{"compound": "Al7As6Sb", "space_group": "R3m", "method": "DFT-PBEsol", "hole mass (harmonic mean over directions) [m_e]": 0.284, "shear modulus (Hill average) [GPa]": 37.50, "Young's modulus (Hill average) [GPa]": 95.16, "elastic constant C11 [GPa]": 125.4, "elastic constant C12 [GPa]": 43.27}
{"compound": "KNa2VO4", "space_group": "I-42m", "system": "external pressure of 2.5 GPa", "method": "LDA+U", "lowest optical phonon at the zone centre (negative if imaginary) [cm⁻¹]": 149.9}
{"compound": "CuZr3N4", "space_group": "I4/mmm", "method": "DFT-r2SCAN", "energy of formation [eV per atom]": -1.41}
{"compound": "GaGeAs", "space_group": "R-3m", "method": "MACE-MPA-0 (machine-learned potential)", "lowest optical phonon at the zone centre (negative if imaginary) [cm⁻¹]": 42.32}
{"compound": "OsGe", "space_group": "P213", "method": "DFT-r2SCAN", "density [g/cm³]": 14.78, "mean distance to the nearest neighbour [Å]": 2.438, "lattice constant a [Å]": 4.907, "mean distance from the Ge site to its 4 nearest neighbours [Å]": 2.467}
{"compound": "Au4In2Sn3BiSb2", "space_group": "I-42m", "method": "DFT-PBEsol", "volume [Å³ per atom]": 25.2}
{"compound": "BeCu2GeSe4", "space_group": "I-42m", "method": "DFT-r2SCAN", "lattice constant a [Å]": 5.382, "lattice constant c [Å]": 11.21, "density [g/cm³]": 5.364, "mean distance to the nearest neighbour [Å]": 2.319, "mean distance from Cu to its 4 nearest neighbours [Å]": 2.382}
{"compound": "CsRbGa2S4", "space_group": "C2", "method": "DFT-r2SCAN", "volume [Å³ per atom]": 30.4}
{"compound": "MgZnO2", "space_group": "P-3m1", "method": "DFT-PBEsol", "volume [Å³ per atom]": 9.5}
{"compound": "YCuIn", "space_group": "C2/m", "method": "DFT-r2SCAN", "energy of formation [eV per atom]": -0.46}
{"compound": "Ta4Mo", "space_group": "R-3m", "method": "DFT-r2SCAN", "remark": "without LO-TO splitting", "top optical phonon [cm⁻¹]": 210}
{"compound": "orthorhombic SiS2", "space_group": "Ibam", "system": "-3% [100] uniaxial strain", "method": "HSE06+D3", "remark": "without LO-TO splitting", "top optical phonon [cm⁻¹]": 637, "measured": "unstrained SiS2 (bulk chain structure of edge-sharing tetrahedra, Ibam): highest zone-centre phonon 630 cm⁻¹ (Raman)"}
{"compound": "PbGeSi", "space_group": "C2/m", "method": "DFT-r2SCAN", "remark": "metallic, and in good metals electrons carry most of the heat; the lattice part leaves out scattering by electrons, so may be too high", "lowest optical phonon at the zone centre (negative if imaginary) [cm⁻¹]": 37.18, "mean lattice thermal conductivity at 300 K [W/(m K)]": 12.88, "mean lattice thermal conductivity at 300 K with a single isotope of each element [W/(m K)]": 13.12}
{"compound": "CoPt2Pd2", "space_group": "I4mm", "method": "DFT-HSE06", "net moment [μB per atom]": 0.67}
{"compound": "YPdAs", "space_group": "P63mc", "method": "DFT-HSE06", "elastic constant C33 [GPa]": 131.7, "elastic constant C44 [GPa]": 46.50, "Poisson's ratio (Hill average)": 0.316, "longitudinal speed of sound in a polycrystal [km/s]": 4.717, "transverse speed of sound in a polycrystal [km/s]": 2.446, "elastic Debye temperature [K]": 301.4}
{"compound": "Y6C2NO3", "space_group": "C2/m", "system": "at 2 GPa", "method": "DFT-HSE06", "density of states within about 0.4 eV of the Fermi level [states/eV per atom]": 0.119}
{"compound": "Ga2AlAs3", "space_group": "P3m1", "system": "(0001) in-plane biaxial strain of +1.2%", "method": "DFT-HSE06", "computed smallest direct gap [eV]": 1.310, "energy relative to the unstrained cell [meV/atom]": 3.508, "mean in-plane stress, positive in tension [GPa]": 1.999}
{"compound": "D022-type Ni3Al", "method": "PET-OMat-S (machine-learned potential)", "volume [Å³ per atom]": 11.3}
{"compound": "RuTeSe", "space_group": "Pmn21", "method": "PET-OMat-S (machine-learned potential)", "shear modulus (Hill average) [GPa]": 70.08, "Young's modulus (Hill average) [GPa]": 175.2, "Poisson's ratio (Hill average)": 0.250, "longitudinal speed of sound in a polycrystal [km/s]": 5.100, "transverse speed of sound in a polycrystal [km/s]": 2.944, "elastic Debye temperature [K]": 352.4}
{"compound": "ScTlSSe", "space_group": "P-6m2", "method": "B1WC", "computed band gap [eV]": 1.39}
{"compound": "Zr3NbGa2N2", "space_group": "P3m1", "method": "BEEF-vdW", "volume [Å³ per atom]": 15.8}
{"compound": "Y2CuGa3", "space_group": "Cm", "method": "PET-OMAD-S (machine-learned potential)", "shear modulus (Hill average) [GPa]": 53.30, "Young's modulus (Hill average) [GPa]": 130.1, "Poisson's ratio (Hill average)": 0.220, "longitudinal speed of sound in a polycrystal [km/s]": 4.744, "transverse speed of sound in a polycrystal [km/s]": 2.843, "elastic Debye temperature [K]": 351.5}
{"compound": "PCl3", "space_group": "P63", "method": "PET-MAD-S 1.6+D3(BJ) (machine-learned potential)", "energy of formation [eV per atom]": -0.85}
{"compound": "BaLaNO", "space_group": "R3m", "system": "(10-10) in-plane biaxial strain of +1.5%", "method": "DFT-HSE06", "computed band gap [eV]": 2.04}
{"compound": "MgMnSn", "space_group": "P4/nmm", "method": "DFT-HSE06", "density of states within about 0.4 eV of the Fermi level [states/eV per atom]": 0.296, "highest zone-centre vibration of the computed cell [cm⁻¹]": 230.5, "largest spin moment on one atom [μB]": 4.418}
{"compound": "AlGaSnI6", "space_group": "R3", "method": "PBEsol+D3(BJ)", "elastic constant C33 [GPa]": 31.61, "elastic constant C44 [GPa]": 8.80, "highest zone-centre vibration of the computed cell [cm⁻¹]": 384.9, "Poisson's ratio (Hill average)": 0.311}
{"compound": "Nb3WCN2", "space_group": "Imm2", "method": "DFT-r2SCAN", "computed band gap [eV]": 0.00}
{"compound": "Ga3AlPAs3", "space_group": "Pmm2", "system": "(001) in-plane biaxial strain of +0.5%", "method": "DFT-PBEsol", "lowest optical phonon at the zone centre (negative if imaginary) [cm⁻¹]": 71.51}
{"compound": "ordered Ge0.7Si0.3", "space_group": "R3m", "system": "(11-20) in-plane biaxial strain of +0.8%", "method": "MACE-MPA-0 (machine-learned potential)", "volume [Å³ per atom]": 22.6}
{"compound": "YLaInSn", "space_group": "F-43m", "method": "DFT-r2SCAN", "volume [Å³ per atom]": 28.9}
{"compound": "CsRbLa2O4", "space_group": "P-6m2", "system": "(0001) in-plane biaxial strain of -1.5%", "method": "DFT-PBEsol", "static permittivity": 18.1}
{"compound": "Pd2Ga3", "space_group": "P-3m1", "method": "DFT-r2SCAN", "lowest optical phonon at the zone centre (negative if imaginary) [cm⁻¹]": 97.34}